Computed values

Crystal & Symmetry & Case & Functional & Result & expt. \\
\hline
CrCl$_{2}$F & Immm, No. 71 & - & r2SCAN+rVV10 & ρ 3.15 g/cm^3; formation energy ΔE$_{cp}$ relative to the most competing phases 20 meV per atom; cohesive energy 3.90 eV per atom & - \\
ThRu$_{2}$Si$_{2}$ & I4/mmm, No. 139 & - & derived from the RPA on the volume (on r2SCAN's orbitals) & volumetric thorium density ρ_Th (RPA) 4.49 g/cm^3 & - \\
FeCo$_{3}$Al$_{2}$ & P4/mmm, No. 123 & (001) slab & r2SCAN & surface energy 2.65 J/m² & - \\
MnCoCuGe$_{2}$ & P3m1, No. 156 & - & r2SCAN & average volume per atom 14.1 Å³/atom & - \\
In$_{3}$AlP$_{4}$ & P$\bar{4}$3m, No. 215 & - & r2SCAN & formation energy from the elements -0.46 eV per atom & - \\
CHCl$_{3}$ & Pnma, No. 62 & - & HSE06 & calculated band gap E$_{g}$ 6.23 eV & - \\
LaPd$_{2}$Ga$_{2}$ & P4/nmm, No. 129 & - & r2SCAN & total magnetic moment per atom 0.00 μB/atom & - \\
alpha-Li$_{3}$BN$_{2}$ & - & - & diffusion Monte Carlo on cohesion (with LDA's fixed nodes, against r2SCAN) & DMC correction to E$_{coh}$ 0.02 eV per atom & - \\
AgGa(SO$_{4}$)$_{2}$ & C2/m, No. 12 & - & r2SCAN+rVV10, harmonic & r2SCAN wavenumber of the lowest Γ-point optical phonon (negative when imaginary) 58 1/cm; max. phonon frequency at q = 0 (r2SCAN, without NAC) 1286 1/cm; ω$_{min}$ at cell-doubling q-points (r2SCAN, negative if imaginary) 10 1/cm; maximum phonon frequency (r2SCAN) 1297 1/cm & - \\
Li2GeN2 & P21/c & - & r2SCAN & ρ 3.80 g/cm^3; formation energy ΔE$_{cp}$ relative to the most competing phases 30 meV per atom; cohesive energy 3.86 eV per atom & - \\
ScNiSi & Pnma, No. 62 & - & the RPA on the volume (on r2SCAN's orbitals) & equilibrium volume V$_{0}$ within the random phase approximation (RPA) 14.90 Å³/atom & volume = 14.81 Å³/atom (diffraction) \\
wolframite-type ZnWO$_{4}$ & - & - & HSE06 & calculated band gap E$_{g}$ 4.40 eV & - \\
SF6 & C2/m & - & r2SCAN+rVV10 & formation energy from the elements -1.95 eV per atom & - \\
La$_{2}$Mn$_{2}$O$_{3}$Se$_{2}$ & I4/mmm, No. 139 & - & r2SCAN & average volume per atom 18.0 Å³/atom & - \\
MnCr$_{2}$O$_{8}$ & P$\bar{3}$, No. 147 & - & r2SCAN+rVV10 & ρ 3.37 g/cm^3; formation energy ΔE$_{cp}$ relative to the most competing phases 46 meV per atom; cohesive energy 4.83 eV per atom & - \\
Li$_{2}$HgSnSe$_{4}$ & I$\bar{4}$2m, No. 121 & (001) slab & r2SCAN & surface energy 0.37 J/m² & - \\
LiAuS & Fddd, No. 70 & - & r2SCAN & total magnetic moment per atom 0.00 μB/atom & - \\
SrTa$_{2}$N$_{4}$ & Cmcm, No. 63 & - & HSE06 & calculated band gap E$_{g}$ 1.14 eV & - \\
cubic K$_{2}$Sn$_{2}$O$_{3}$ & - & - & derived from G0W0@HSE06 & ΔE$_{g}$ (G₀W₀ − HSE06) 0.93 eV & - \\
ZrSi$_{2}$O$_{6}$ & C2/c, No. 15 & - & AFQMC on cohesion (with the RPA's size correction) & cohesive energy from auxiliary-field quantum Monte Carlo 6.823 eV per atom; relative correlation contribution to the cohesive energy 30 % & - \\
Zr$_{5}$Pb$_{3}$O & P6$_{3}$/mcm, No. 193 & - & r2SCAN & compression modulus 119 GPa & - \\
LiVP$_{2}$Se$_{6}$ & C2, No. 5 & - & r2SCAN+rVV10 & ρ 4.33 g/cm^3; formation energy ΔE$_{cp}$ relative to the most competing phases -22 meV per atom; cohesive energy 3.58 eV per atom & - \\
C6H6O8N4 & P-1 & - & r2SCAN+rVV10 & compression modulus 18 GPa & - \\
Fe$_{5}$Co$_{2}$ & R$\bar{3}$m, No. 166 & - & r2SCAN & rigidity modulus 109 GPa; Young's modulus (Y) 276 GPa & - \\